rhombohedral CGaOSc [R-3m] by DFT-HSE06 => calculated band gap E_g 1.4 eV
orthorhombic CN2Si [Pmn2_1], +3% equibiaxial strain in (001) by DFT-HSE06 => calculated band gap E_g 2.9 eV
monoclinic CdSSe2TeZn3 [Pm] by DFT-PBEsol => hole effective mass (harmonic mean over directions) 0.181 m_e, modulus of rigidity (Hill average) 23.40 GPa, Young's modulus (Voigt–Reuss–Hill average) 61.88 GPa, highest Γ-point phonon frequency of the simulation cell 271.7 cm-1, ΔH_mix relative to Cd4SSe2Te (Amm2) and Zn4SSe2Te (Amm2) 17.05 meV/atom, Poisson's ratio (Hill) 0.323
rhombohedral Be2Hg5Te7 [R3m] by DFT-r2SCAN (remark: without LO-TO splitting) => highest-frequency Γ mode without LO–TO splitting 480 cm-1
orthorhombic SiTaZr [Fmmm] by PET-OMAD-S (machine-learned potential) => elastic Debye temperature θ_D 393.1 K
Zr2NiZn [P4/mmm] by DFT-HSE06 => volume 17 Å^3/atom
rhombohedral Hg2S4Se3Zn5 [R3m] by DFT-PBEsol => volume 22 Å^3/atom
FeCo2Ga [Fm-3m], -0.75% uniaxial strain along [111] by CHGNet 0.3.0 (machine-learned potential) => lowest ω_opt(Γ) (< 0 if imaginary) 135.4 cm-1
tetragonal Ga2IrRuSr [I-4m2] by PBEsol+SOC => N(E) within ~0.2 eV of E_F 0.742 states/eV per atom
rhombohedral CdCl6Na2Sn [R3] by DFT-PBEsol => m_e* 0.74 m_e
Ti2TaSn [Fm-3m] by MS-B86bl => ΔH_f -0.2 eV/atom
monoclinic KLaO6Ti2 [C2/m], +2% uniaxial strain parallel to [010] by CAM-B3LYP+SOC => calculated band gap E_g 8.3 eV
orthorhombic O2Si [C222_1], pressure: 6 GPa by DD-r2SCANH => calculated lowest direct band-gap energy E_dir 10.45 eV [measured: O2Si (P42/mnm) at ambient pressure: optical gap = 8.75 eV (single crystal, 290 K, optical absorption threshold)]
tetragonal AlBa2O6Ta [P4/mmm] by DFT-PBEsol => bulk modulus B 173 GPa
BiSbSeTe2 [P2/m], -1.5% uniaxial strain along [010] by rVV10 => volume 33 Å^3/atom
tetragonal BIn2LaRh2 [P4/mmm], fixed LaCo2In2B cell by PET-OMat-S (machine-learned potential) => lowest ω_opt(Γ) (< 0 if imaginary) 91.45 cm-1
monoclinic Cu3InS2 [C2/m] by DFT-HSE06 => lowest ω_opt(Γ) (< 0 if imaginary) -32.98 cm-1
tetragonal Pd2PtSn [P4/mmm], -1.5% equibiaxial strain in (001) by LAK => volume 17 Å^3/atom
orthorhombic K2O2Zn [Ibam] by DFT-PBEsol => ΔH_f -1.3 eV/atom
AuSbO2 [P21/m] by DFT-r2SCAN => mean clamped-ion dielectric constant 6.984, n_∞ (orientational average) 2.643
triclinic Hg2S3SeSi [P1] by DFT-r2SCAN => m_e* 0.22 m_e
rhombohedral C4MoTi3 [R-3m] by optB88-vdW => N(E) within ~0.2 eV of E_F 0.304 states/eV per atom
tetragonal Au2Sn2Sr [I4/mmm] by MACE-MPA-0 (machine-learned potential) (remark: without LO-TO splitting) => highest-frequency Γ mode without LO–TO splitting 126 cm-1
trigonal ordered Zr0.5Ti0.5S2 [P-3m1] by PBEsol on HSE06 bands with spin–orbit coupling => isotropically averaged electron mobility μ_e at 300 K 28.02 cm²/(V s), ab-plane electron mobility μ_e at T = 300 K 35.72 cm²/(V s), μ_e,∥c (300 K) 12.62 cm²/(V s), directionally averaged electron mobility in the plane of the applied strain at T = 300 K 35.72 cm²/(V s), μ_n (300 K, normal to strain plane) 12.62 cm²/(V s), p-type carrier mobility at 300 K (orientational average) 41.57 cm²/(V s)